Computed values

Calculations on TbMnWO6 in P21/c with r2SCAN+U (remark: 4f moments left out) yield a largest atomic magnetic moment of 3.24 Bohr magnetons, a μ0M of 0.44 T and an energy of the lowest non-ferromagnetic order relative to the ferromagnetic state of 1 meV per magnetic atom.

With GGA-PBE, we obtain for orthorhombic EuMgSc2O5 in Cmcm a largest atomic magnetic moment of 6.52 Bohr magnetons, a μ0M of 0.00 T, an abs((N_↑ − N_↓)/(N_↑ + N_↓)) at EF of 0.0 % and an energy of the lowest non-ferromagnetic order relative to the ferromagnetic state of -2 meV per magnetic atom.

With GGA-PBE, we obtain for Co3CdN in Pm-3m a largest atomic magnetic moment of 1.05 Bohr magnetons, a μ0M of 0.67 T, an abs((N_↑ − N_↓)/(N_↑ + N_↓)) at EF of 52 % and an energy of the lowest non-ferromagnetic order relative to the ferromagnetic state of 27 meV per magnetic atom.

Calculations on GdPt4Cd2 in I4/mmm with r²SCAN yield a largest atomic magnetic moment of 7.02 Bohr magnetons, a μ0M of 0.64 T, an abs((N_↑ − N_↓)/(N_↑ + N_↓)) at EF of 2 % and an energy of the lowest non-ferromagnetic order relative to the ferromagnetic state of 3 meV per magnetic atom.

With r2SCAN+U+rVV10, we obtain for TlNiBrCl2 in I4/mcm a largest atomic magnetic moment of 1.63 Bohr magnetons, a μ0M of 0.00 T and an energy of the lowest non-ferromagnetic order relative to the ferromagnetic state of -119 meV per magnetic atom.

Calculations on CeCoAl2 in Cmcm with r²SCAN yield a largest atomic magnetic moment of 1.11 Bohr magnetons, a μ0M of 0.00 T and an abs((N_↑ − N_↓)/(N_↑ + N_↓)) at EF of 0.0 %.

With r2SCAN+rVV10, we obtain for monoclinic Na2CuNiCl6 in P2_1/c a largest atomic magnetic moment of 1.54 Bohr magnetons and a μ0M of 0.00 T.

With r2SCAN+U, we obtain for monoclinic CrP2O6 in C2/c a largest atomic magnetic moment of 3.11 Bohr magnetons, a μ0M of 0.00 T and an energy of the lowest non-ferromagnetic order relative to the ferromagnetic state of -13 meV per magnetic atom.

With r2SCAN+U, we obtain for tetragonal manganese(II) oxide (MnO) in I-4m2 a largest atomic magnetic moment of 3.99 Bohr magnetons, a μ0M of 0.00 T and an energy of the lowest non-ferromagnetic order relative to the ferromagnetic state of -178 meV per magnetic atom. Experimentally, MnO (Fm-3m) has an ordered moment of 4.58 μB (for Mn).

Calculations on triclinic Sr2Fe3NiAs4 in P-1 with r²SCAN yield a largest atomic magnetic moment of 2.84 Bohr magnetons, a μ0M of 0.00 T, an abs((N_↑ − N_↓)/(N_↑ + N_↓)) at EF of 0.0 % and an energy of the lowest non-ferromagnetic order relative to the ferromagnetic state of -163 meV per magnetic atom.

With r²SCAN, we obtain for cubic AgCu6O8 in Fm-3m a largest atomic magnetic moment of 0.36 Bohr magnetons, a μ0M of 0.01 T, an abs((N_↑ − N_↓)/(N_↑ + N_↓)) at EF of 3 % and an energy of the lowest non-ferromagnetic order relative to the ferromagnetic state of -6.4 meV per magnetic atom.

Calculations on tetragonal K4Os2TaNbO12 in I4_1/amd with r2SCAN+rVV10 yield a largest atomic magnetic moment of 1.11 Bohr magnetons, a μ0M of 0.00 T and an energy of the lowest non-ferromagnetic order relative to the ferromagnetic state of -202 meV per magnetic atom.

With GGA-PBE, we obtain for EuI2 in P21/c a largest atomic magnetic moment of 6.92 Bohr magnetons, a μ0M of 0.63 T and an energy of the lowest non-ferromagnetic order relative to the ferromagnetic state of 1 meV per magnetic atom.

With r²SCAN, we obtain for tetragonal CoAlSi in P4/nmm a largest atomic magnetic moment of 0.59 Bohr magnetons, a μ0M of 0.00 T, an abs((N_↑ − N_↓)/(N_↑ + N_↓)) at EF of 0.0 % and an energy of the lowest non-ferromagnetic order relative to the ferromagnetic state of -2 meV per magnetic atom.

Calculations on Mn2Cl5 in P21 with r2SCAN+U+rVV10 yield a largest atomic magnetic moment of 4.42 Bohr magnetons, a μ0M of 0.00 T and an energy of the lowest non-ferromagnetic order relative to the ferromagnetic state of -7 meV per magnetic atom.

Calculations on monoclinic Cr4O5(OH)3 in Cm with r2SCAN+U (remark: the magnetic order is undecided) yield a largest atomic magnetic moment of 2.42 Bohr magnetons and an energy of the lowest non-ferromagnetic order relative to the ferromagnetic state of 3.2 meV per magnetic atom.

With r²SCAN, we obtain for tetragonal K2OsNbO6 in P4/mmm a largest atomic magnetic moment of 1.03 Bohr magnetons, a μ0M of 0.00 T and an energy of the lowest non-ferromagnetic order relative to the ferromagnetic state of -276.8 meV per magnetic atom.

Calculations on orthorhombic dicalcium cuprate (Ca2CuO3) in Immm with GGA-PBE yield a largest atomic magnetic moment of 0.26 Bohr magnetons, a μ0M of 0.00 T and an energy of the lowest non-ferromagnetic order relative to the ferromagnetic state of -10 meV per magnetic atom. In experiments on Ca2CuO3 (Immm), the ordered moment is 0.09 μB (quasi one-dimensional corner-sharing Cu-O chain structure, single crystal, for Cu, zero-field muon spin relaxation).

With r²SCAN, we obtain for KCo4Be2As2 in P4/mmm a largest atomic magnetic moment of 1.04 Bohr magnetons, a μ0M of 0.00 T, an abs((N_↑ − N_↓)/(N_↑ + N_↓)) at EF of 0.0 % and an energy of the lowest non-ferromagnetic order relative to the ferromagnetic state of -18 meV per magnetic atom.

Calculations on UAlSi in I-4m2 with r²SCAN (remark: the magnetic order is undecided) yield a largest atomic magnetic moment of 2.46 Bohr magnetons, a μ0M of 0.00 T, an abs((N_↑ − N_↓)/(N_↑ + N_↓)) at EF of 5 % and an energy of the lowest non-ferromagnetic order relative to the ferromagnetic state of -12 meV per magnetic atom.

With r²SCAN, we obtain for cubic ZrMnPd2 in Fm-3m a largest atomic magnetic moment of 4.28 Bohr magnetons, a μ0M of 0.80 T, an abs((N_↑ − N_↓)/(N_↑ + N_↓)) at EF of 5 % and an energy of the lowest non-ferromagnetic order relative to the ferromagnetic state of 6 meV per magnetic atom.

Calculations on rhombohedral CsRb6GdO5 in R3 with GGA-PBE yield a largest atomic magnetic moment of 6.74 Bohr magnetons, a μ0M of 0.22 T and an energy of the lowest non-ferromagnetic order relative to the ferromagnetic state of 0.0 meV per magnetic atom.

Calculations on monoclinic Sr2Ni3Sb2O12 in C2/m with r²SCAN yield a largest atomic magnetic moment of 1.62 Bohr magnetons, a μ0M of 0.00 T and an energy of the lowest non-ferromagnetic order relative to the ferromagnetic state of -8 meV per magnetic atom.

Calculations on trigonal KFe3SiO7 in P3 with r²SCAN yield a largest atomic magnetic moment of 3.84 Bohr magnetons, a μ0M of 0.39 T and an energy of the lowest non-ferromagnetic order relative to the ferromagnetic state of -299 meV per magnetic atom.

With r2SCAN+rVV10, we obtain for monoclinic Li2CrTcO4 in Cm a largest atomic magnetic moment of 2.37 Bohr magnetons, a μ0M of 0.16 T and an energy of the lowest non-ferromagnetic order relative to the ferromagnetic state of -16 meV per magnetic atom.

Calculations on trigonal Mn2CH2 in P-3m1 with r²SCAN yield a largest atomic magnetic moment of 2.21 Bohr magnetons, a μ0M of 1.60 T, an abs((N_↑ − N_↓)/(N_↑ + N_↓)) at EF of 26 % and an energy of the lowest non-ferromagnetic order relative to the ferromagnetic state of 24.7 meV per magnetic atom.

With r2SCAN+rVV10, we obtain for tetragonal GdTcO4I2 in I-4m2 a largest atomic magnetic moment of 6.91 Bohr magnetons, a μ0M of 0.00 T and an energy of the lowest non-ferromagnetic order relative to the ferromagnetic state of -1 meV per magnetic atom.

Calculations on tetragonal LaTi2Ga4 in I4/mmm with r²SCAN yield a largest atomic magnetic moment of 0.97 Bohr magnetons, a μ0M of 0.00 T, an abs((N_↑ − N_↓)/(N_↑ + N_↓)) at EF of 0.0 % and an energy of the lowest non-ferromagnetic order relative to the ferromagnetic state of -18 meV per magnetic atom.

Calculations on orthorhombic RbFe2Cl2F5 in Cmcm with r2SCAN+rVV10 yield a largest atomic magnetic moment of 3.89 Bohr magnetons, a μ0M of 0.00 T and an energy of the lowest non-ferromagnetic order relative to the ferromagnetic state of -115.6 meV per magnetic atom.

With r²SCAN, we obtain for Sr2Mn2As2O in P21/m a largest atomic magnetic moment of 3.93 Bohr magnetons, a μ0M of 0.00 T and an energy of the lowest non-ferromagnetic order relative to the ferromagnetic state of -460 meV per magnetic atom.

With r2SCAN+U, we obtain for monoclinic RbFe2SbO5 in P2/c a largest atomic magnetic moment of 3.64 Bohr magnetons, a μ0M of 0.00 T and an energy of the lowest non-ferromagnetic order relative to the ferromagnetic state of -302 meV per magnetic atom.

Calculations on AuCu3-type USn3 with r²SCAN yield a largest atomic magnetic moment of 2.49 Bohr magnetons, a μ0M of 0.00 T, an abs((N_↑ − N_↓)/(N_↑ + N_↓)) at EF of 0.0 % and an energy of the lowest non-ferromagnetic order relative to the ferromagnetic state of -109 meV per magnetic atom.